First-principles data

tetragonal Ag1 H4 Mo1 N1 O4 (I-4) by rMGGAC → electron effective mass 0.90 m_e
trigonal Cd3 S2 Se2 Zn1 (P3m1) by PBEsol → lowest optical phonon at the zone centre (negative if imaginary) 32.09 cm⁻¹, mean lattice thermal conductivity at 300 K 6.713 W/(m K), lattice thermal conductivity across the c axis at 300 K 7.044 W/(m K), lattice thermal conductivity along the c axis at 300 K 6.052 W/(m K), mean lattice thermal conductivity at 300 K with a single isotope of each element 6.904 W/(m K)
orthorhombic Mo1 Pd3 (Pmm2) by vdW-DF-cx → density of states within about 0.2 eV of the Fermi level 1.145 states/eV per atom, mean Fermi velocity 2.984 10⁵ m/s
monoclinic O3 S1 (P21/c), (001) biaxial strain, ε = +1.5% by rVV10 → volume 13 Å³/atom [experiment: unstrained O3 S1 (P21/c): volume = 13.78 Å³/atom (diffraction)]
F1 Li1, (110) biaxial strain, ε = -1.6% by PET-OMat-S (machine-learned potential) → volume 8 Å³/atom [experiment: unstrained F1 Li1 (Fm-3m): volume = 8.17 Å³/atom (diffraction)]
cubic Ga1 H4 Rb1 (F-43m), (111) biaxial strain, ε = -0.5% by r2SCAN → lowest optical phonon at the zone centre (negative if imaginary) 14.48 cm⁻¹, mean electronic relative permittivity 2.527, long-wavelength refractive index (mean over directions) 1.589, birefringence (extraordinary less ordinary index) 0.000
tetragonal Ac1 Ag1 Pb2 Se4 (I4/mmm) by SevenNet-l3i5 (machine-learned potential) → formation energy -0.9 eV/atom
Al4As3Sb (Pmm2), at 1.5 GPa by r2SCAN → lowest optical phonon at the zone centre (negative if imaginary) 71.79 cm⁻¹, mean lattice thermal conductivity at 300 K 52.41 W/(m K), mean lattice thermal conductivity at 300 K with a single isotope of each element 53.19 W/(m K)
orthorhombic Al2 Ti2 V1 (Amm2) by PBEsol → formation energy -0.3 eV/atom
tetragonal Co1 Cu2 Ni1 (P4/mmm) by r2SCAN → formation energy 0.1 eV/atom
trigonal Au1 In2 Pd1 (P-3m1) by PBEsol → elastic constant C13 78.94 GPa, elastic constant C33 193.2 GPa, elastic constant C44 38.60 GPa, Drude plasma energy (mean over directions) 7.492 eV, Drude plasma energy (in the basal plane) 8.293 eV, Drude plasma energy (along c) 5.550 eV
rock-salt LaN by r2SCAN → formation energy -1.6 eV/atom [experiment: formation enthalpy = -301.7 kJ/mol (298 K)]